Computed values

The (001) surface of Ba2CuO4 in I4/mmm (6.4 Å film) was studied in r2SCAN, where its mean nearest-neighbour distance equals 2.156 Å, its slab thickness between the outermost nuclei equals 3.776 Å and its shortest nearest-neighbor distance equals 1.888 Å.
YIn6(100) surface in No. 125 (9.8 Å film) was studied in HISS, where its density of states within about 0.2 eV of the Fermi energy equals 0.391 states/eV per atom.
Within r2SCAN, Ru4NiSi5 in C2/m is found to have a density of states within about 0.2 eV of the Fermi energy of 0.507 states/eV per atom.
Within r2SCAN, a P_{S} center (site 1 of 3) in Ti4PdS8 in No. 12 (1 in 16) is found to have a ΔE_sub of 1.52 eV.
Hf2NbC3 in No. 139 was studied in LDA (remark: doubtful: it includes the strain energy of another functional's geometry), where its formation enthalpy equals -0.89 eV atom⁻¹.
Within PBEsol, a S_{O} center in ScOF in No. 92 (1 in 16) (remark: doubtful: the cell isn't fully relaxed) is found to have a ΔE_sub of 4.09 eV.
Within rev-vdW-DF2, the (110) surface of BaSrTe2 in P4/mmm (17.0 Å film) is found to have a CBM depth below vacuum of 2.87 eV.
Within PET-MAD-S 1.6 (machine-learned potential), Nb4Au in No. 12 is found to have a Hill shear modulus of 43.49 GPa, a Young's modulus (Voigt–Reuss–Hill average) of 119.1 GPa, a Poisson's ratio (Hill) of 0.369, a v_L (polycrystal) of 4.471 km s⁻¹, a S-wave velocity of the polycrystalline material of 2.036 km s⁻¹ and a Debye temperature from elastic constants of 260.7 K.
RuGeSi(001) surface in No. 129 (16.1 Å film) was studied in LDA (remark: doubtful: it includes the strain energy of another functional's geometry), where its γ_surf equals 1.31 J/m².
Within r2SCAN, Ge7Si in No. 11 is found to have a unit-cell parameter a of 9.504 Å, a b-axis lattice constant of 3.976 Å and a unit-cell edge length c of 9.504 Å.
Nb2MoVS8 in No. 44 was studied in optPBE-vdW, where its density of states within about 0.4 eV of the Fermi energy equals 0.636 states/eV per atom.
A neutral Ni vacancy in ScNi2Si in P63/mmc (32-atom cell, from the pure elements) was studied in AM05 (remark: doubtful: it includes the strain energy of another functional's geometry), where its energy of formation equals 1.68 eV.
Within r2SCAN+D3(BJ), In7GaGeP7 in No. 1 (far pair) is found to have an E_int of the pair (< 0 for attraction) of 0.031 eV.
RbNaMg2Bi2 in No. 99 was studied in PBEsol, where its second-order elastic constant C44 equals 6.49 GPa, its Poisson's ratio (Hill) equals 0.257, its v_L (polycrystal) equals 2.497 km s⁻¹, its S-wave velocity of the polycrystalline material equals 1.428 km s⁻¹ and its Debye temperature from elastic constants equals 147.4 K.
Within r2SCAN, a V_{Sn}[0] center (next to 2 Ge and 2 Si) in Sn3Ge4Si5 in No. 8 (24-atom cell, from the pure elements) is found to have an energy of formation of 1.74 eV.
WCoPt2 in Cmcm was studied in r2SCAN, where its density of states within about 0.4 eV of the Fermi energy equals 0.816 states/eV per atom, its spin polarization near the Fermi level equals -11.01 %, its maximum site-projected spin moment equals 1.832 Bohr magnetons and its alloy formation enthalpy from the P63/mmc parent compounds WCo3 and WPt3 equals -28.88 meV atom⁻¹.
Pb3SrO4 in No. 65 was studied in r2SCAN, where its Hill shear modulus equals 44.57 GPa, its Young's modulus (Voigt–Reuss–Hill average) equals 116.1 GPa, its Poisson's ratio (Hill) equals 0.302, its v_L (polycrystal) equals 4.155 km s⁻¹, its S-wave velocity of the polycrystalline material equals 2.211 km s⁻¹ and its Debye temperature from elastic constants equals 282.7 K.
MgZn3Se4 in No. 215 was studied in HISS, where its calculated maximum gap around the Fermi energy equals 3.078 eV and its calculated energy gap between occupied and unoccupied states equals 3.078 eV.
Within BEEF-vdW, a Bi_{Sn} center in Gd2Au2Sn in No. 127 (1 in 6) is found to have a density of states within about 0.4 eV of the Fermi energy of 1.395 states/eV per atom, a spin polarization near the Fermi level of -64.65 %, a total spin moment per cell of 84.78 Bohr magnetons and a maximum site-projected spin moment of 6.755 Bohr magnetons.
Mg3Rh2Cu in P4/mmm was studied in TASK, where its calculated band gap equals 0.00 eV.
NaIrS2(10-10) surface in No. 164 (9.4 Å film) was studied in SCAN, where its ionization energy equals 4.66 eV.
Within LDA, a Ru_{Sn} center in Cu3Au-type Ni3Sn (1 in 8) (remark: doubtful) is found to have a ΔE_sub of 1.88 eV.
Fe2CoNi(110) surface in No. 47 (6.1 Å film) was studied in EAM (force field), where its γ_surf equals 1.59 J/m².
The (100) surface of WVO4 in Pmn21 (7.0 Å film) was studied in HSE06 (remark: doubtful: it includes the strain energy of another functional's geometry), where its γ_surf equals 1.27 J/m².
Ni substituting for Au in SrAuP in P63/mmc (1 in 8) was studied in LDA (remark: doubtful: it includes the strain energy of another functional's geometry), where its ΔE_sub equals 0.05 eV.
SrPtGa3 in No. 63 was studied in r2SCAN+SOC, where its density of states within about 0.2 eV of the Fermi energy equals 0.286 states/eV per atom.
Within r2SCAN, a Ge_{Sn} center in SrSn2As2 in No. 166 (1 in 14) is found to have a unit-cell parameter a of 4.226 Å, a unit-cell edge length c of 26.93 Å, an average of the 3 shortest interatomic distances from the doping site of 2.644 Å and a ΔV_atom/V_atom of -0.896 %.
Within WC, PdNi3Ga3Al in R3 is found to have a density of states within about 0.4 eV of the Fermi energy of 0.363 states/eV per atom.
Within PBEsol, LaCrAs2 in No. 166 is found to have a bulk elastic modulus of 88 GPa.
Within PBEsol, P substituting for O (site 2 of 3) in clinopyroxene MgGeO3 in C2/c (1 in 24) (remark: doubtful) is found to have a calculated maximum gap around the Fermi energy of 0.957 eV. Experiment gives undoped MgGeO3 (Pbca) an optical gap of 5.68 eV (polycrystal, 295 K, diffuse reflectance).
Within TM, a neutral Y vacancy (site 1 of 2) in Y3Pd12Ag in P4/mmm (32-atom cell, from the pure elements) (remark: doubtful: it includes the strain energy of another functional's geometry) is found to have an energy of formation of 5.63 eV.
Al substituting for In (site 2 of 5) in Ag9In5 in P3m1 (6.67% Al) was studied in r2SCAN, where its density of states within about 0.4 eV of the Fermi energy equals 0.314 states/eV per atom.